Calculated properties

Ba<sub>4</sub>PdO (C2/c) | DFT-HSE06 | calculated E<sub>g</sub> 0.00 eV
MgMn<sub>4</sub>Si<sub>8</sub>O<sub>22</sub> (P1) | DFT-HSE06 | calculated E<sub>g</sub> 2.17 eV
Ba<sub>2</sub>Fe<sub>6</sub>O<sub>11</sub> (Pnnm) | DFT-HSE06 | calculated E<sub>g</sub> 3.19 eV
LaOTeSe<sub>2</sub> (P4/nmm) | DFT-HSE06 | calculated E<sub>g</sub> 0.00 eV
Cu<sub>2</sub>AlTe<sub>3</sub> (Cc) | DFT-HSE06 | calculated E<sub>g</sub> 0.00 eV
GeOCl<sub>2</sub> (Pnna) | r2SCAN+rVV10 | calculated E<sub>g</sub> 4.61 eV
Cu4Ge3SiO12 (Pmm2) | DFT-HSE06 | calculated E<sub>g</sub> 4.11 eV
C7H12Cl3NO4 (P-1) | DFT-HSE06 | calculated E<sub>g</sub> 6.00 eV
Ca<sub>3</sub>Y<sub>3</sub>MgTe<sub>8</sub> (R-3m) | r2SCAN+rVV10 | calculated E<sub>g</sub> 0.00 eV
Ba<sub>4</sub>Sr<sub>5</sub> (P6<sub>3</sub>/mcm) | DFT-r2SCAN | calculated E<sub>g</sub> 0.00 eV
Fe2B2O5 (P-1) | GW (G0W0@r2SCAN) | calculated E<sub>g</sub> 2.90 eV [experiment: band gap = 3.6 eV (absorption edge from diffuse reflectance)]
Sr<sub>6</sub>Se<sub>5</sub> (C2/m) | DFT-HSE06 | calculated E<sub>g</sub> 0.71 eV
Fr4HgSb2 (R-3m) | DFT-HSE06 | calculated E<sub>g</sub> 1.01 eV
La2US5 (Pnma, No. 62) | DFT-HSE06 | calculated E<sub>g</sub> 1.63 eV
Tl4CePu3Se8 (R-3m) | DFT-HSE06 | calculated E<sub>g</sub> 2.05 eV
RaSrN<sub>4</sub> (C2) | DFT-HSE06 | calculated E<sub>g</sub> 0.52 eV